Formula & Symmetry & Case & lab value & Method & Remark & Result \\
\hline
MgCd3SeS3 & R3m & - & - & WC & - & ΔE_f -0.8 eV atom⁻¹ \\
Na3SbS4 & I-43m & - & - & M05-2X & - & calculated electronic band gap 5.7 eV \\
baddeleyite-type TaNO & - & - & highest zone-centre phonon 835 cm⁻¹ (powder, Raman at ambient conditions) & r2SCAN & without LO-TO splitting & highest optical phonon frequency at Γ 845 cm-1 \\
Hf1 Li2 Zn3 & P4/mmm & - & - & optB86b-vdW & - & calculated electronic band gap 0.0 eV \\
Bi1 Se3 Tl1 & R3m & - & - & HSE06+D3(BJ) & - & ΔE_f -0.3 eV atom⁻¹ \\
Hg4ZnSe4Te & Imm2 & - & - & r2SCAN+rVV10 & - & calculated electronic band gap 0.0 eV \\
Pd3 Ru1 & Pm-3m & - & - & BEEF-vdW & - & C44 108.0 GPa; VRH Poisson's ratio 0.305; polycrystalline longitudinal sound velocity 4.993 km s⁻¹; polycrystalline transverse sound velocity 2.646 km s⁻¹; Debye temperature from elastic constants 355.4 K \\
Cu2ZnSnS4 & I-42m & - & - & r2SCANh & - & calculated E_g^dir 1.071 eV \\
orthorhombic VIr & - & - & - & PBEsol+SOC & - & average Fermi velocity 2.616 10⁵ m/s \\
Mn2 S6 Sn1 & P-3m1 & lattice parameters set to TiMn2S6 values & - & HSE06 & - & net spin moment 0.7 μ_B/atom \\
Ge1 Mg1 N2 & I-42d & biaxial ε_∥ = -3.6%, (110) plane & - & LDA & - & strain energy 27.38 meV per atom; average of the two in-plane principal stresses (tension taken as positive) -10.27 GPa \\
Ir1 Mn1 Sn1 Ti1 & F-43m & - & - & r2SCAN & - & calculated E_g^dir 0.677 eV \\
Cl1 O2 Rb1 & Cmcm & biaxial ε_∥ = -0.5%, (001) plane & - & HSE06 & - & calculated electronic band gap 4.2 eV \\
ordered In0.8Ga0.2P & Imm2 & - & - & r2SCAN+rVV10 & - & hole effective mass m_h* harmonically averaged over directions 0.191 m0 \\
As1 Mg4 P2 Rb1 & P4/mmm & - & - & r2SCAN & - & calculated electronic band gap 1.5 eV \\
Zn5S2Se2Te & R3m & +3% biaxial strain in the (10-10) plane & - & MACE-MPA-0 (machine-learned potential) & - & volume per atom 24 Å^3/atom \\